Computed values

TaSTe in P-6m2 / r2SCAN+rVV10 / electronic density of states near the Fermi level (within about 0.2 eV) 1.022 states/eV per atom
NaLaTi<sub>2</sub>O<sub>6</sub> in P4/mmm, ε<sub>biax</sub> = +1% in the (110) plane / r²SCAN / out-of-plane strain normal to (110) -0.729 %
V<sub>2</sub>HfCN<sub>2</sub> in P3m1 / PET-OMAD-S (machine-learned potential) / atomic volume 9.6 Å3/atom
Sn3Ge3Si2 in P3m1, +1% biaxial strain in the (11-20) plane / SevenNet-0 (machine-learned potential) / atomic volume 27.6 Å3/atom
PtAg3 in Pm-3m, +2.25% biaxial strain in the (001) plane / PBEsol / calculated band-gap energy 0.00 eV
GaSbP6 in R3m, +2% biaxial strain in the (0001) plane / MS2 / electronic density of states near the Fermi level (within about 0.2 eV) 0.172 states/eV per atom
Te-I / PBE / single-crystal elastic constant C33 64.34 GPa / single-crystal elastic constant C44 29.55 GPa / ν<sub>VRH</sub> 0.211 / longitudinal sound velocity v<sub>l</sub> (polycrystalline) 2.583 km s⁻¹ / transverse wave speed c<sub>T</sub> in a polycrystalline solid 1.564 km s⁻¹ / Debye characteristic temperature from elastic data 157.6 K; vs expt.: C33 = 71 GPa (single crystal), C44 = 32.7 GPa (trigonal, single crystal, 298 K), Poisson's ratio = 0.33 (hexagonal), longitudinal speed of sound = 2610 m/s, transverse speed of sound = 1.41 km/s (polycrystal, 98% dense, ultrasonic pulse-echo), Debye temperature = 153 K (low-temperature value)
SnWO<sub>5</sub> in I4mm / PBE (remark: doubtful) / conduction-band effective mass 1.36 mₑ
ErRuNiSi<sub>2</sub> in I-4m2 / PBE / net magnetic moment μ 0.51 Bohr magnetons per atom
Na3AlP2 in C2/c, -3% biaxial strain in the (001) plane / PBEsol (remark: doubtful: it relaxed to a cell whose proportions differ from the given one's by over 8%) / calculated direct band gap 1.831 eV
3R-NbS<sub>2</sub> in R3m / r²SCAN / electronic density of states near the Fermi level (within about 0.2 eV) 0.847 states/eV per atom / average Fermi velocity 2.441 10⁵ m/s
ordered Ga<sub>0.5</sub>Al<sub>0.5</sub>N in Cm, +1% strain applied along the [010] axis / PBEsol+D3(BJ) / conduction-band effective mass 0.25 mₑ